C18H18N4O6 (P1): theory against experiment

### Volume
| source | value | notes |
|---|---|---|
| r2SCAN+rVV10 | 9.1 Å³/atom | calculated |
| measured | 9.54 Å³/atom | 120 K, diffraction |